[LDA] W-Cr-Fe compound W₂Cr₃Fe (Amm2): density of states within about 0.2 eV of the Fermi level = 1.112 states/eV per atom, spin polarisation near the Fermi level = 33.68 %, largest spin moment on one atom = 1.468 μB
[r2SCAN+D3(BJ)] Ga₂Al₄P₅As (P3m1) (remark: without LO-TO splitting): top optical phonon = 483 cm-1
[r2SCAN] Al₃P₂Sb (P3m1): lattice constant a = 4.029 Å, lattice constant c = 9.924 Å, density = 3.151 g/cm³, mean distance to the nearest neighbour = 2.415 Å, shortest distance from Sb to its first shell of neighbours = 2.568 Å, longest distance from Sb to its first shell of neighbours = 2.655 Å
[PBEsol] pyrochlore lutetium dititanate, pressure: 3 GPa: lowest optical phonon at the zone centre (negative if imaginary) = 10.14 cm⁻¹, mean electronic relative permittivity = 6.091, long-wavelength refractive index (mean over directions) = 2.468, birefringence (extraordinary less ordinary index) = 0.000
[AFQMC] AlPS₃Se (P1): cohesive energy = 3.766 eV/atom
[PBEsol] yttrium scandium indium nitride YSc₄InN₆ (Pmmm): hole mass (harmonic mean over directions) = 0.396 m_e, shear modulus (Hill average) = 136.6 GPa, Young's modulus (Hill average) = 332.9 GPa, Poisson's ratio (Hill average) = 0.218, longitudinal speed of sound in a polycrystal = 8.365 km/s
[PBEsol] lead calcium oxide PbCaO₂ (Pnma), pressure: 8 GPa: static permittivity = 18
[HSE06] Ca-Zn-Ga-Al compound CaZnGa₂Al (F222): density of states within about 0.4 eV of the Fermi level = 0.181 states/eV per atom, highest zone-centre vibration of the computed cell = 287.1 cm⁻¹
[LDA] Ge₂Bi₂O₅ (P3̄m1): energy of formation = -1.0 eV/atom
[r2SCAN] t-lanthanum orthoniobate: theoretical band gap = 4.6 eV; vs expt.: LaNbO4 (monoclinic fergusonite, C2/c): band gap = 4.35 eV (powder, UV-vis diffuse reflectance)
[r2SCAN] magnesium cadmium zinc telluride MgCdZn₂Te₄ (P4̄2m) (remark: doubtful: two programs disagree under PBEsol): long-wavelength refractive index (mean over directions) = 2.635
[LDA] La-Zn-Ga compound La₃ZnGa₂ (P4/mmm): volume = 25 Å³/atom